crystal	space group	case	functional	remark	result	experiment
BeNaSb	P63/mmc	-	r2SCAN	-	ΔHf -0.30 eV/atom	-
zinc-blende BP	F-43m	-	HSE06	-	calculated lowest direct band-gap energy E_dir 4.353 eV	BP (F-43m): smallest direct gap = 4.25 eV (film, photo- and electroreflectance)
Rb2CuF5	P4/mmm	-	PBEsol	not the ground state; doubtful	bulk modulus 25 GPa	-
GaZn2PdBa	Imm2	under an applied pressure of 2 GPa	PBEsol	-	atomic volume 20.2 Å³ per atom	-
Ti3MoWAl	I4/mmm	-	HSEsol	-	calculated VBM–CBM gap 0.00 eV	-
BiAlNaH	P63mc	-	vdW-DF-cx	-	lowest optical phonon frequency at Γ (imaginary shown as negative) 34.19 1/cm	-
Li2GeSe3	Imm2	-	LDA	-	ΔHf -0.75 eV/atom	-
SiSe2F5	C2/m	strained +0.75% in shear between [100] and [010]	HSE06+D3(BJ)	without LO-TO splitting	highest Γ-point phonon frequency 836 1/cm	-
ZnTi6Si	Pm-3	-	HSE06	-	νH 0.264; longitudinal wave speed cL in a polycrystal 6.737 km s⁻¹; polycrystalline transverse sound velocity 3.816 km s⁻¹; Debye temperature from elastic wave velocities 503.9 K	-
alpha-Ti	P63/mmc	+0.5% uniaxial strain along [11-20]	r2SCAN	-	lowest optical phonon frequency at Γ (imaginary shown as negative) 147.0 1/cm	-
TiLi2TeO6	R3	-	r2SCAN	-	atomic volume 10.7 Å³ per atom	-
ZnHg2CdS4	Cm	-	HISS+SOC	-	calculated lowest direct band-gap energy E_dir 1.808 eV	-
SnZnZrCd	Pmmm	-	SOGGA	-	DOS within ~0.2 eV of EF 0.335 states/eV per atom; Fermi-surface average of vF 6.901 10⁵ m/s	-
GaRuSr2	R3m	-	rev-vdW-DF2	without LO-TO splitting	highest Γ-point phonon frequency 234 1/cm	-
CdPb4STe4	R-3m	+1.6% biaxial (0001) strain at constant perpendicular cell length	PBEsol	without LO-TO splitting	highest Γ-point phonon frequency 177 1/cm	-
InCuSiS4	I-4	(001) in-plane biaxial strain of +1%	r2SCAN+D4	-	ΔE vs. the undeformed cell 0.578 meV atom⁻¹; average in-plane normal stress (+ tensile, − compressive) 0.428 GPa	-
PtTeCl2	P-1	-	r2SCAN+rVV10	-	bulk modulus 28 GPa	-
Zn2PtMg3	P4/mmm	at the lattice parameters of Mg3PtAu2	HSE06	-	calculated VBM–CBM gap 0.00 eV	-
wurtzite-derived Mg2SbN3	-	under uniaxial strain of -1.6% in the [001] direction	AM05	-	calculated lowest direct band-gap energy E_dir 1.605 eV	-
BTaO4	F-43m	-	PET-OMat-S (machine-learned potential)	-	bulk modulus 132 GPa	-
TaMg3N3	Cmcm	(100) in-plane biaxial strain of -2%	r2SCAN	-	largest N–ligand distance in the first coordination shell 2.303 angstrom; (100) out-of-plane strain 1.930 %	-
AgW5	Cmmm	(001) in-plane biaxial strain of -2%	HISS	-	DOS within ~0.2 eV of EF 0.409 states/eV per atom; ΔE vs. the undeformed cell 23.59 meV atom⁻¹; average in-plane normal stress (+ tensile, − compressive) -12.33 GPa	-
HfCa2OS3	Immm	-	AM05	-	hole eff. mass (directional harmonic avg.) 0.508 m_0	-
InAl4As4Sb	Imm2	-	r2SCAN	-	cell parameter a 4.145 angstrom; lattice constant b 4.145 angstrom; cell parameter along the c axis 29.30 angstrom; density ρ 4.250 g/cm³; average nearest-neighbour interatomic distance 2.510 angstrom	-